K2SeBr6 [Fm-3m] (-2% uniaxial strain along [111]) was studied in MACE-MPA-0+D3(BJ) (machine-learned potential), where its E_strain equals 1.135 meV/atom and its σ_uniaxial (tensile > 0) equals -0.569 GPa. CuAlAsCl [R3m] (+1.2% biaxial strain in the (0001) plane) was studied in PBEsol, where its computed bandgap energy equals 1.02 eV. Ta2S5 [Cmmm] (at a pressure of 4.5 GPa) was studied in LDA, where its DOS near E_F (about ±0.2 eV) equals 0.546 states/eV per atom. DyCo3As2 [C2/m] was studied in PBE, where its volume equals 14.5 Å³ per atom. Within rVV10, GeSc2Se2Te2 [R3m] is found to have a density of 5.021 g/cm3, an average distance from each atom to its closest neighbor of 2.775 Å, a lattice constant a of 3.991 Å, a c-axis lattice parameter of 41.40 Å and an average distance from the Sc site to its 6 nearest neighbors of 2.818 Å. Within revTPSS, MgPbO2 [P4mm] (remark: doubtful: it includes the strain energy of another functional's geometry) is found to have a ΔH_f of -1.72 eV/atom. Within PBE, SnGeSi4 [P3m1] (uniaxially strained by -0.75% along [1-100]) is found to have an E_strain of 0.510 meV/atom and a σ_uniaxial (tensile > 0) of -0.935 GPa. Within HSE06, W2TiVO8 [Immm] (+1.2% (001) biaxial strain) (remark: not the ground state) is found to have a magnetic moment of 0.25 μB per atom. Within PBE+U, Ba2LuNi3O7 [Pmmm] is found to have a magnetic moment of 0.39 μB per atom. Zn6STe5 [Cm] was studied in r2SCAN (remark: doubtful: it includes the strain energy of another functional's geometry), where its ΔH_f equals -0.60 eV/atom. Within PBEsol, fluorite-type Al2Cu [Fm-3m] (remark: without LO-TO splitting) is found to have a highest-frequency Γ mode without LO–TO splitting of 286 cm^-1. Experimentally, unstrained LaGa2 (P6/mmm) has a volume of 23.72 Å³/atom (293 K, diffraction). LaGa2 [P6/mmm] (-0.75% (0001) biaxial strain) was studied in r2SCAN, where its volume equals 23.8 Å³ per atom. TiSiC2 [P63mc] (+3% uniaxial strain along [0001], other dimensions held) was studied in GW (G₀W₀@PBE), where its computed bandgap energy equals 1.62 eV. Within r2SCAN, BaK3 [Fm-3m] is found to have a volume of 74.3 Å³ per atom. Experiment gives Nb (Im-3m) a bulk modulus of 170.2 GPa (300 K). Within CHGNet 0.3.0 (machine-learned potential), Nb (columbium) [Im-3m] is found to have a bulk modulus B of 132 GPa. Within PBEsol, a sheet of Cu2SbPSe6 is found to have a computed bandgap energy of 0.00 eV. Within MACE-MPA-0 (machine-learned potential), Y2Ni3PCl [R3m] (remark: doubtful: it relaxed to a cell whose proportions differ from the given one's by over 8%) is found to have a bulk modulus B of 74 GPa. spinel zinc indate [Fd-3m] was studied in PBE, where its volume equals 13.3 Å³ per atom. When unstrained NiFe (P4/mmm) is measured, the volume is 11.49 Å³/atom (diffraction). Within MEAM (force field), NiFe [C2/m] (uniaxially strained by +3% along [010]) is found to have a volume of 11.7 Å³ per atom. Ag2CuSn [Pm] (uniaxially strained by +3.6% along [010]) was studied in PBE, where its computed bandgap energy equals 0.00 eV. SnSi4C [Cm] (-2.25% biaxial strain in the (010) plane, other dimensions held) was studied in PBE, where its average distance from each atom to its closest neighbor equals 2.113 Å, its shortest center-to-vertex distance in the Si coordination polyhedron equals 1.852 Å and its longest Si bond length in the first coordination shell equals 2.533 Å. PbFCl-type SrFCl (+2.4% biaxial strain parallel to (001), zero out-of-plane strain) was studied in r2SCAN, where its conduction-band effective mass equals 0.56 m₀. Within GFN1-xTB (tight binding), Ga6Al2P7As [P3m1] is found to have a volume of 22.3 Å³ per atom. IrAl5 [C2/m] was studied in PBE, where its volume equals 15.3 Å³ per atom. Within PET-MAD-S 1.6 (machine-learned potential), YSc4N5 [Immm] is found to have a G_VRH of 152.2 GPa, a Hill-averaged Young's modulus of 356.8 GPa, a Poisson's ratio ν_H in the Hill approximation of 0.172, a speed of sound (longitudinal, polycrystalline) of 9.042 km/s, an isotropic aggregate V_S of 5.692 km/s and an elastic-constant Debye temperature T_D of 815.4 K. Within PW91+U, MnNiF4 [Cmmm] (-2.4% uniaxial strain along [100]) is found to have a largest atomic spin magnetic moment of 4.438 μ_B. Within GFN1-xTB (tight binding), TaNb3Se8 [P2/m] is found to have a volume of 17.4 Å³ per atom. Within PBEsol+D4, Zn3In2Te6 [P3m1] (remark: without LO-TO splitting) is found to have a highest-frequency Γ mode without LO–TO splitting of 211 cm^-1. TaNbN2 [Imm2] was studied in PBE, where its lowest zone-center optical phonon frequency (negative if imaginary) equals 190.1 cm^-1. W3MoSe6Te2 [Pmm2] was studied in PET-OMat-S+D3(BJ) (machine-learned potential) (remark: without LO-TO splitting), where its highest-frequency Γ mode without LO–TO splitting equals 330 cm^-1. Hf3Zr [Pmm2] (-1.2% (010) biaxial strain) was studied in PET-OMat-S (machine-learned potential), where its volume equals 22.3 Å³ per atom. Within LDA, Au2Ge [P63/mmc] is found to have a DOS near E_F (about ±0.2 eV) of 0.275 states/eV per atom.